Task: estimate the DFT (PBEsol) result for bct Sn (I4/mmm) (started as I4/mmm).
Answer: longitudinal speed of sound in a polycrystal 3.102 km/s, transverse speed of sound in a polycrystal 1.287 km/s and elastic Debye temperature 146.0 K
Experiment gives Sn (I41/amd) a longitudinal speed of sound of 3320 m/s (298 K, rolled) and a transverse speed of sound of 1.67 km/s (293 K, isotropic solid). Experiment gives Sn (white, I41/amd) a Debye temperature of 199 K (calorimetric, low-temperature limit).

Q: What does r2SCAN+rVV10 give for As (#221)?
A: The longitudinal speed of sound in a polycrystal is 4.820 km/s, the transverse speed of sound in a polycrystal is 2.665 km/s and the elastic Debye temperature is 327.5 K.
Measurements on As (rhombohedral, R-3m) find a Debye temperature of 282 K.

Q: What does CHGNet 0.3.0 (machine-learned potential) give for Sr₂GaVO₆ (#225)?
A: The longitudinal speed of sound in a polycrystal is 6.363 km/s, the transverse speed of sound in a polycrystal is 3.377 km/s and the elastic Debye temperature is 492.9 K.

Task: estimate the DFT (PBEsol) result for cubic BaSi₂.
Answer: longitudinal speed of sound in a polycrystal 4.913 km/s, transverse speed of sound in a polycrystal 2.847 km/s and elastic Debye temperature 323.1 K
As measured, BaSi2 (Pnma) has a longitudinal speed of sound of 4.1 km/s (measured sound velocity) and a Debye temperature of 260 K.

Q: What does DFT (r2SCAN) give for CuPt-ordered Ga₀.₅Al₀.₅As?
A: The longitudinal speed of sound in a polycrystal is 5.497 km/s, the transverse speed of sound in a polycrystal is 3.199 km/s and the elastic Debye temperature is 372.5 K.

Q: What does SevenNet-l3i5 (machine-learned potential) give for body-centered cubic Ti (remark: doubtful: the cell is unstable against strain in DFT)?
A: The longitudinal speed of sound in a polycrystal is 4.929 km/s, the transverse speed of sound in a polycrystal is 1.311 km/s and the elastic Debye temperature is 172.6 K.
Experimentally, Ti (P63/mmc) has a longitudinal speed of sound of 6.07 km/s (polycrystal, 295 K), a transverse speed of sound of 3.12 km/s and a Debye temperature of 425 K (calorimetric, low-temperature specific heat).

Task: estimate the SevenNet-0 (machine-learned potential) result for Zr₃Tl (#223).
Answer: longitudinal speed of sound in a polycrystal 3.584 km/s, transverse speed of sound in a polycrystal 1.278 km/s and elastic Debye temperature 152.0 K

Q: What does DFT (PBEsol) give for KRbAu2 (Fm-3m)?
A: The longitudinal speed of sound in a polycrystal is 2.218 km/s, the transverse speed of sound in a polycrystal is 1.195 km/s and the elastic Debye temperature is 129.3 K.

Q: What does SevenNet-l3i5 (machine-learned potential) give for Cr (Im-3m)?
A: The longitudinal speed of sound in a polycrystal is 7.084 km/s, the transverse speed of sound in a polycrystal is 3.434 km/s and the elastic Debye temperature is 507.4 K.
Measurements on Cr (Im-3m) find a longitudinal speed of sound of 6.61 km/s, a transverse speed of sound of 4.01 km/s and a Debye temperature of 606 K (compiled low-temperature limit).

Q: What does PET-MAD-S 1.6 (machine-learned potential) give for L12 Pt3Zn (Pm-3m)?
A: The longitudinal speed of sound in a polycrystal is 4.061 km/s, the transverse speed of sound in a polycrystal is 1.932 km/s and the elastic Debye temperature is 263.6 K.

Task: estimate the DFT (PBEsol) result for Pt₇Sb (#225).
Answer: longitudinal speed of sound in a polycrystal 3.961 km/s, transverse speed of sound in a polycrystal 1.470 km/s and elastic Debye temperature 198.6 K

Task: estimate the PET-OMat-S (machine-learned potential) result for Ag₂Y (#227).
Answer: longitudinal speed of sound in a polycrystal 3.392 km/s, transverse speed of sound in a polycrystal 1.464 km/s and elastic Debye temperature 176.0 K

Task: estimate the MACE-MPA-0 (machine-learned potential) result for IrO₂ (#205).
Answer: longitudinal speed of sound in a polycrystal 5.885 km/s, transverse speed of sound in a polycrystal 3.139 km/s and elastic Debye temperature 481.7 K

Task: estimate the AM05 result for cubic Mg₂Si.
Answer: longitudinal speed of sound in a polycrystal 7.682 km/s, transverse speed of sound in a polycrystal 4.820 km/s and elastic Debye temperature 571.7 K
Experiment gives it a Debye temperature of 578 K (from elastic constants, from measured elastic constants).

Task: estimate the DFT (PBEsol) result for Cs₂SnBr₆ (#225) (lattice parameters set to Cs₂SnI₆ values).
Answer: longitudinal speed of sound in a polycrystal 0.951 km/s, transverse speed of sound in a polycrystal 0.519 km/s and elastic Debye temperature 49.27 K

Task: estimate the EAM (force field) result for Ni.
Answer: longitudinal speed of sound in a polycrystal 5.759 km/s, transverse speed of sound in a polycrystal 3.109 km/s and elastic Debye temperature 465.9 K
Measurements on it find a longitudinal speed of sound of 5608 m/s (293 K, unmagnetised, soft), a transverse speed of sound of 3 km/s (polycrystal, 295 K) and a Debye temperature of 450 K (face-centered cubic, calorimetric, low-temperature specific heat).